Computed values

Formula  Space group  Functional  Remark  Result  experiment
BaZnOS  Pca21  HSE06  -  theoretical smallest direct band-gap energy Eg,dir 3.06 eV; theoretical E_gap with SO coupling 3.03 eV  BaZnOS (Cmcm): band gap = 3.9 eV (powder, diffuse reflectance)
CaSnSiS4  P21/m  HSE06  -  theoretical smallest direct band-gap energy Eg,dir 2.72 eV; theoretical E_gap with SO coupling 2.54 eV; theoretical smallest direct gap including spin–orbit coupling (SOC) 2.69 eV  -
CsAuPo  Pmma  HSE06  -  theoretical smallest direct band-gap energy Eg,dir 1.62 eV; theoretical E_gap with SO coupling 1.26 eV; theoretical smallest direct gap including spin–orbit coupling (SOC) 1.32 eV  -
RbBiP2S6  P21  HSE06  -  theoretical smallest direct band-gap energy Eg,dir 3.21 eV; theoretical E_gap with SO coupling 2.40 eV; theoretical smallest direct gap including spin–orbit coupling (SOC) 2.52 eV  -
GdCoTeO6  P-31c  HSE06  -  theoretical smallest direct band-gap energy Eg,dir 4.60 eV; theoretical E_gap with SO coupling 4.58 eV  -
CsGdMo2O8  P2/c  HSE06  -  theoretical smallest direct band-gap energy Eg,dir 5.05 eV  -
LiScOS  P21/c  HSE06  -  theoretical smallest direct band-gap energy Eg,dir 4.18 eV; theoretical E_gap with SO coupling 3.94 eV  -
Tl3BiI4Br2  C2  HSE06  -  theoretical smallest direct band-gap energy Eg,dir 2.66 eV; theoretical E_gap with SO coupling 1.77 eV; theoretical smallest direct gap including spin–orbit coupling (SOC) 1.78 eV  -
MgNpS3  P21/m  HSE06  -  theoretical smallest direct band-gap energy Eg,dir 1.22 eV  -
K3Bi5(PO4)6  C2/c  HSE06  -  theoretical smallest direct band-gap energy Eg,dir 5.66 eV; theoretical E_gap with SO coupling 4.74 eV; theoretical smallest direct gap including spin–orbit coupling (SOC) 4.76 eV  -
Na3MnRh3S8  R-3m  HSE06  -  theoretical smallest direct band-gap energy Eg,dir 1.34 eV  -
KNa2PtO2  Pnnm  HSE06  -  theoretical smallest direct band-gap energy Eg,dir 1.73 eV  -
LiAcOBr2  P4/nmm  HSE06  -  theoretical smallest direct band-gap energy Eg,dir 5.29 eV; theoretical E_gap with SO coupling 5.11 eV; theoretical smallest direct gap including spin–orbit coupling (SOC) 5.11 eV  -
LiTl2VCl5  Cmc21  HSE06  -  theoretical smallest direct band-gap energy Eg,dir 2.89 eV; theoretical E_gap with SO coupling 2.48 eV  -
ZnSe  R3m  HSE06  -  theoretical smallest direct band-gap energy Eg,dir 2.44 eV; theoretical E_gap with SO coupling 2.30 eV; theoretical smallest direct gap including spin–orbit coupling (SOC) 2.30 eV  ZnSe (F-43m): band gap = 2.8 eV (bulk), band gap = 2.69 eV (direct)
RbPrS2  R-3m  HSE06  4f levels left out  theoretical smallest direct band-gap energy Eg,dir 3.58 eV  -